DFT results

r²SCAN run on CdPb4S2Se3 in Imm2 finished: crystallographic density Dx = 5.746 g/cm3, average nearest-neighbor distance = 2.825 angstrom, cell parameter a = 4.583 angstrom, cell length b = 4.597 angstrom, cell length c = 34.07 angstrom, average of the 4 shortest interatomic distances from the Pb site = 2.904 angstrom
evGW0@r2SCAN run on MgZnO2 in R3m, +3.6% biaxial strain in the (10-10) plane finished: theoretical Eg^dir = 3.701 eV [experiment: MgZnO2 (alloy, P63mc): band gap = 4.5 eV (film)]
SevenNet-l3i5 (machine-learned potential) run on orthorhombic BCr (remark: without LO-TO splitting) finished: highest optical phonon frequency at Γ = 792 cm⁻¹
PBEsol+DMFT run on Ni2Cd3 in P-3m1, on the lattice of Pd2Cd3 finished: theoretical E_gap = 0.00 eV
GGA-PBEsol run on Mn3Pt2 in P4/mmm (remark: not the ground state; doubtful) finished: enthalpy of formation = -0.14 eV atom⁻¹
r²SCAN run on CaGe4O9 in C2, -1% biaxial strain in the (010) plane finished: low-frequency dielectric constant = 11.5
GGA-PBEsol run on Na2P2Th in P-3m1, +4.5% uniaxial strain along [0001], other dimensions held finished: low-frequency dielectric constant = 22.6
DFT-LDA run on BaOSnSr2 in P4/mmm finished: enthalpy of formation = -1.68 eV atom⁻¹
r²SCAN run on Cu2Se2Sr in I4/mmm finished: enthalpy of formation = -0.97 eV atom⁻¹
r²SCAN run on NbS in P63/mmc, started as wurtzite finished: mean atomic volume = 18.8 Å^3/atom [experiment: volume = 15.42 Å³/atom (diffraction)]
r²SCAN run on NiV in P21/m, +0.8% uniaxial strain along [010] (remark: without LO-TO splitting) finished: highest optical phonon frequency at Γ = 298 cm⁻¹
PBE0 run on Hg4STe5Zn2 in P3m1 finished: theoretical E_gap = 0.54 eV